{"compound": "CaRh2Sb", "space_group": "Fm-3m", "method": "r2SCAN", "volume per atom [A^3/atom]": 17.6}
{"compound": "Zn6S5", "space_group": "I-4m2", "method": "r2SCAN", "volume per atom [A^3/atom]": 20.9}
{"compound": "ZrTiTe4", "space_group": "P2/m", "method": "r2SCAN+rVV10", "volume per atom [A^3/atom]": 29.1}
{"compound": "KTlF2", "space_group": "P21/c", "method": "r2SCAN+rVV10", "volume per atom [A^3/atom]": 19.6}
{"compound": "GeO", "space_group": "Pnma", "method": "r2SCAN+D4", "volume per atom [A^3/atom]": 15.6}
{"compound": "C15 ZrMo2", "space_group": "Fd-3m", "method": "PBE", "volume per atom [A^3/atom]": 18.4, "experiment": "volume = 17.92 Å³/atom (diffraction)"}
{"compound": "AuAcO2", "space_group": "R-3m", "method": "r2SCAN+rVV10", "volume per atom [A^3/atom]": 20.9}
{"compound": "HfCr2Ga4", "space_group": "I4/mmm", "method": "r2SCAN", "volume per atom [A^3/atom]": 15.6}
{"compound": "Cs10Cd2O7", "space_group": "P-1", "method": "PBE", "volume per atom [A^3/atom]": 31.2}
{"compound": "Cs3YAsO3(AsO4)", "space_group": "P3m1", "method": "r2SCAN", "volume per atom [A^3/atom]": 19.9}
{"compound": "YPdH", "space_group": "Cmcm", "system": "spin polarization neglected", "method": "r2SCAN", "volume per atom [A^3/atom]": 15.3}
{"compound": "BaPbTi2O6", "space_group": "I4mm", "method": "r2SCAN", "volume per atom [A^3/atom]": 13.0}
{"compound": "alpha-W", "method": "PBE", "volume per atom [A^3/atom]": 16.1, "experiment": "volume = 15.85 Å³/atom (diffraction)"}
{"compound": "Gd2CuO4", "space_group": "I4/mmm", "method": "r2SCAN", "volume per atom [A^3/atom]": 12.8, "experiment": "volume = 12.85 Å³/atom (diffraction)"}
{"compound": "Zn4SiTe6", "space_group": "C222", "method": "r2SCAN+rVV10", "volume per atom [A^3/atom]": 29.1}
{"compound": "fluorite-type TiH2", "system": "spin polarization neglected", "method": "r2SCAN+rVV10", "volume per atom [A^3/atom]": 7.1, "experiment": "TiH2 (Fm-3m): volume = 7.25 Å³/atom (diffraction)"}